In experiments on Sr2ScSbO6 (P21/c), a = 5.691, b = 5.678 Å (powder, 295 K, joint X-ray and neutron Rietveld refinement in P21/n, on the paper's own axes). In experiments on Sr2ScSbO6 (tetragonal), the density is 5.49 g/cm³. When Sr2ScSbO6 (space group P21/c) is calculated with HSE, the lattice constant a is 5.686 Å, the lattice constant b is 5.682 Å, the lattice constant c is 9.830 Å, the density is 5.609 g/cm³, the mean distance to the nearest neighbour is 2.102 Å and the β of the conventional cell is 125.3 °.
When monoclinic BiAcCs2Te4 (space group P2/m) is calculated with r²SCAN, the mean distance from Cs to its 6 nearest neighbours is 3.867 Å.
In the lab, BiCoZr (F-43m) shows a longitudinal speed of sound of 4.613 km/s (polycrystal, 295 K, ultrasonic speeds of sound), a transverse speed of sound of 2.558 km/s (polycrystal, 295 K, ultrasonic speeds of sound) and a Debye temperature of 314 K (polycrystal, 295 K, from elastic constants, ultrasonic speeds of sound). When cubic BiCoZr (space group F-43m) is calculated with MACE-MPA-0 (machine-learned potential), the longitudinal speed of sound in a polycrystal is 4.903 km/s, the transverse speed of sound in a polycrystal is 2.591 km/s and the elastic Debye temperature is 317.9 K.
We ran vdW-DF on Cr substituting for Ag in AgNCO (space group Cmcm) (12.5% Cr) and found that its net spin moment of the cell is 4.92 μB and its largest spin moment on one atom is 3.953 μB.
When a Cl-on-Se substitution in triclinic MoNbS3Se (space group P1) (sublattice concentration 1/6) is calculated with rVV10, the density of states within about 0.4 eV of the Fermi level is 0.519 states/eV per atom.
When cubic RuCrTa2 (space group Fm-3m) is calculated with r²SCAN+rVV10, the density of states within about 0.4 eV of the Fermi level is 0.310 states/eV per atom.
We ran r²SCAN on the (100) surface plane of orthorhombic CuIr2Sc3 (space group Cmmm) (9.1 Å slab) and found that its theoretical band gap is 0.0 eV.
When the (010) surface plane of monoclinic ZrNa2Se3 (space group C2/m) (17.9 Å slab) is calculated with r²SCAN, the electron affinity is 4.6 eV.
We ran r²SCAN+rVV10+SOC on Cl substituting for Se (site 2 of 4) in TaWSe2Te2 (space group P3m1) (1 in 12) (remark: doubtful: it includes the strain energy of another functional's geometry) and found that its substitution energy is -0.8 eV.
We ran LAK on monoclinic ordered Ge0.8Sn0.2 (space group C2/m) (remark: doubtful: it includes the strain energy of another functional's geometry) and found that its formation energy is 0.1 eV per atom.
When a Mn-on-Fe substitution in tetragonal Al3FeRu4 (space group P4/mmm) (sublattice concentration 1/4) is calculated with PBEsol+DMFT, the largest lasting moment of a d shell in the paramagnet is 2.701 μB and the largest instantaneous moment of a d shell is 3.066 μB.
In the lab, CaF2 (Fm-3m) shows a band gap of 12.1 eV. We ran N12-SX on hexagonal calcium fluoride (space group P-62m) and found that its theoretical widest gap near the Fermi level is 9.518 eV and its theoretical gap between filled and empty levels is 9.518 eV.
We ran SevenNet-l3i5 (machine-learned potential) on rhombohedral Y3LaBa3O9 (space group R3) and found that its volume is 18 Å³ per atom.
We ran optB86b-vdW on the (11-20) surface of PdCo2NiGe2 (space group P3m1) (8.0 Å film) and found that its net magnetic moment is 0.3 μB per atom.
When the (11-20) surface plane of hexagonal SnInCu6 (space group P-6m2) (13.6 Å slab) is calculated with r²SCAN+D3(BJ), the density of states within about 0.2 eV of the Fermi level is 0.334 states/eV per atom.
We ran HSE on a Sn-on-Pb substitution (site 4 of 4) in monoclinic Pb7STe6 (space group C2/m) (sublattice concentration 1/21) and found that its theoretical widest gap near the Fermi level is 0.958 eV and its theoretical gap between filled and empty levels is 0.958 eV.
When Rh2PtNi (space group P4/mmm) is calculated with r²SCAN, the density of states within about 0.4 eV of the Fermi level is 1.141 states/eV per atom and the largest spin moment on one atom is 1.020 μB.
We ran PBEsol0 on neutral antisite Al on the P sublattice (next to 1 Al and 3 In) in rhombohedral ordered In0.5Al0.5P0.5As0.5 (space group R3m) (periodic cell with 32 atoms) and found that its theoretical gap between filled and empty levels is 0.000 eV.
We ran HSE on tetragonal Sc2AgLiSe4 (space group I-4) and found that its theoretical band gap is 2.8 eV.
When a thin film exposing the (10-10) face of Ag5Pt (t_film ≈ 13 Å, surface ∥ parent {11-20}_hex) is calculated with GGA-PBEsol, the theoretical band gap is 0.0 eV.
When tetragonal AlGa4Zn3Ca2 (space group P-4m2) is calculated with r²SCAN, the density of states within about 0.4 eV of the Fermi level is 0.272 states/eV per atom.
We ran GGA-PBEsol on K2InTiCl6 (space group R-3) and found that its net magnetic moment is 0.1 μB per atom.
We ran GGA-PBEsol on a neutral Sr vacancy (site 2 of 3) in Sr9CaSi6 (space group C2/m) (32-atom cell) and found that its mean outward shift of the defect site's first shell of neighbours is 0.139 Å and its largest shift of a host atom is 1.015 Å.
When a neutral vacant Rh site in tetragonal RhLaAsO (space group P4/nmm) (periodic cell with 32 atoms) is calculated with optB88-vdW, the density of states within about 0.4 eV of the Fermi level is 0.391 states/eV per atom.